DFT results

We ran SevenNet-0 (machine-learned potential) on TiSiO4 in C2221 and found that its average volume per atom is 19.5 Å³ per atom.

We ran revTPSS on PbHfO3 in P4mm and found that its formation energy from the elements is -2.60 eV/atom.

When CuSe in P42/mmc is calculated with DFT (PBE), the average volume per atom is 21.6 Å³ per atom. When CuSe (P63/mmc) is measured, the volume is 19.31 Å³/atom (diffraction).

We ran PBE+D3(BJ) on 1T-TaTe2 in P-3m1 and found that its average volume per atom is 25.6 Å³ per atom. Measurements on TaTe2 (C2/m) find a volume of 26.32 Å³/atom (diffraction).

When WMoSe4 in P-6m2 (+1.6% biaxial strain in the (0001) plane, other dimensions held) is calculated with GFN1-xTB (tight binding) (remark: doubtful: it relaxed to a cell whose proportions differ from the given one's by over 8%), the computed min. direct gap is 1.132 eV. In the lab, unstrained WMoSe4 (alloy, P63/mmc) shows a smallest direct gap of 1.6 eV (80 K, reflectance).

We ran DFT (PBEsol) on WCo2Cu in P3m1 and found that its net magnetization is 0.59 μ_B/atom.

We ran r2SCAN meta-GGA on K3Ta2NbO9 in P4/mmm (+6.75% [100]/[001] shear strain) and found that its CBM effective mass is 0.44 mₑ.

We ran DFT (PBEsol) on WGeSi in Cm (+3% uniaxial deformation along [010]) and found that its electronic density of states near the Fermi level (within about 0.2 eV) is 0.158 states/eV per atom, its energy difference ΔE with respect to the unstrained lattice is 15.75 meV/atom and its tension-positive uniaxial stress is 11.64 GPa.

When Al2Hf2O7 in C2/m is calculated with vdW-DF-C09, the average volume per atom is 11.9 Å³ per atom.

We ran SCAN on cubic perovskite PbSnO3 and found that its average volume per atom is 13.5 Å³ per atom. When PbSnO3 (Fd-3m) is measured, the volume is 15.39 Å³/atom (diffraction).

We ran DFT-LDA on SiO2 in I41/amd and found that its computed E_gap is 5.66 eV. In experiments on SiO2 (quartz, P3121), the band gap is 9.0 eV (approximate).

We ran MACE-MPA-0 (machine-learned potential) on hcp Co (+2% biaxial strain parallel to (0001)) and found that its energy difference ΔE with respect to the unstrained lattice is 10.14 meV/atom and its mean in-plane normal stress in the tension-positive convention is 7.046 GPa.

We ran r2SCAN meta-GGA on Ni3SO6 in R3 (ferromagnetic order) and found that its largest on-site spin moment is 1.652 μB.

We ran DFT (PBEsol) on MgHgS2 in R3m and found that its lowest Γ-point phonon frequency excluding acoustic modes (imaginary reported as negative) is 42.97 cm-1.

We ran PET-OMat-S (machine-learned potential) on FePd3 in Pm-3m (using the FeCo3 cell parameters) and found that its longitudinal wave speed cL in a polycrystal is 8.046 km/s, its transverse sound velocity vt of the polycrystalline aggregate is 3.652 km/s and its Debye temperature (elastic) is 550.2 K.

When Nb3FeCo3B7 in Cmcm is calculated with DFT (PBE), the net magnetization is 0.00 μ_B/atom.

We ran PET-OMAD-S (machine-learned potential) on LaLuAl2O6 in R32 (+1% biaxial strain parallel to (0001)) and found that its energy difference ΔE with respect to the unstrained lattice is 2.959 meV/atom and its mean in-plane normal stress in the tension-positive convention is 4.498 GPa.

When RuCoNiAl6 in P3m1 is calculated with MACE-MPA-0 (machine-learned potential), the formation energy from the elements is -0.36 eV/atom.

When a freestanding sheet of SnS2 is calculated with DFT (PBEsol), the electron affinity is 4.54 eV.

When ordered AgGaS0.25Se1.75 in Pm is calculated with rev-vdW-DF2, the formation energy from the elements is -0.31 eV/atom.

When ordered Hf0.5Zr0.5SiO4 in C2/m is calculated with DFT (PBE), the computed E_gap is 2.66 eV.

We ran GFN1-xTB (tight binding) on TiO2 in Fd-3m (-2.25% biaxial strain in the (110) plane) and found that its energy difference ΔE with respect to the unstrained lattice is 6.024 meV/atom and its mean in-plane normal stress in the tension-positive convention is -2.003 GPa.

We ran DFT (PBEsol) on Cs2LiSbBr6 in Amm2 and found that its CBM effective mass is 0.14 mₑ.

When ZnSnO2 in P4/nmm is calculated with r2SCAN+D3(BJ), the CBM effective mass is 0.36 mₑ.

When PbCaSb4O12 in P-31m (-2% uniaxial deformation along [1-100]) is calculated with DFT (PBEsol), the mean transverse strain ε_trans is 0.744 %.

We ran DFT (PBE) on ordered CdS0.75Se0.25 in Cm (under 4 GPa pressure) and found that its longest Se bond length in the first coordination shell is 2.612 Å and its relative change in volume ΔV/V0 is -6.481 %.

We ran PBE+U on RbK2MnF7 in P4/mbm and found that its largest on-site spin moment is 2.960 μB.

We ran rVV10 on VSnTe4 in P3m1 and found that its net magnetization is 0.26 μ_B/atom.

We ran DFT (PBE) on CaZnO2 in P3m1 (remark: doubtful: it includes the strain energy of another functional's geometry) and found that its energy relative to the I41/amd phase is 46.71 meV/atom.

We ran PBE0@PBE on HfO2 in P42/nmc (+1.6% biaxial strain in the (001) plane, other dimensions held) and found that its computed E_gap is 7.07 eV. When unstrained HfO2 (phase not stated) is measured, the band gap is 5.68 eV.

When zinc blende Si0.5Sn0.5 is calculated with DFT (PBE), the bulk modulus B is 56 GPa.

When ScTaO4 in P-4m2 (under 4 GPa pressure) is calculated with DFT-LDA, the relative change in volume ΔV/V0 is -1.782 %.